DFT results

| Formula | Symmetry | System | Functional | Volume per atom [Å3/atom] | measured |
|---|---|---|---|---|---|
| AuTlRb$_2$H$_6$ | Fm$\bar{3}$m | - | WC | 15.1 | - |
| cubic titanium(IV) sulfide | - | (110)-plane biaxial strain: -2% | PET-OMAD-S+D3(BJ) (machine-learned potential) | 16.9 | unstrained TiS2 (C2/m): volume = 39.12 Å³/atom (diffraction) |
| Sb2SSeTe | #12 | under biaxial strain of -2% in the (100) plane | rev-vdW-DF2 | 27.6 | - |
| Pb$_3$HgS$_3$Se | Pmmm | - | PET-MAD-S 1.6 (machine-learned potential) | 26.2 | - |
| CSe2 | Cmce | - | r2SCAN+D3(BJ) | 28.8 | - |
| AlPt$_2$ | Pnma | (100)-plane biaxial strain: +1% | PET-OMat-S (machine-learned potential) | 15.1 | - |
| La2GeBr2 | P-3m1 | - | r2SCAN+D3(BJ) | 33.3 | - |
| SnFeU | P$\bar{6}$2m | - | PET-OMat-S (machine-learned potential) | 19.2 | - |
| ScTaMoIr | F-43m | - | r²SCAN | 16.5 | - |
| SnGaPt$_2$Mg$_4$ | P$\bar{6}$m2 | -0.5% [1$\bar{1}$00] uniaxial strain | GGA-PBEsol | 18.5 | - |
| Cs$_2$NaScCl$_6$ (cesium sodium scandium chloride) | P4/mmm | P4/mmm configuration, 67% heteroatomic pairs | r²SCAN | 29.3 | - |
| InCoFeTi | F$\bar{4}$3m | - | r²SCAN | 13.6 | - |
| AgGdOSe | P4/nmm | - | r²SCAN | 18.6 | - |
| AlInAuCuTe$_4$ | I$\bar{4}$ | (110)-plane biaxial strain: -0.8% | r2SCAN+rVV10+SOC | 29.4 | - |
| ordered Zn$_{0.75}$Hg$_{0.25}$Se | Fmm2 | Aem2 ordered phase | GGA-PBEsol | 23.9 | - |
| PtPd$_7$Re | Imm2 | - | r²SCAN | 14.9 | - |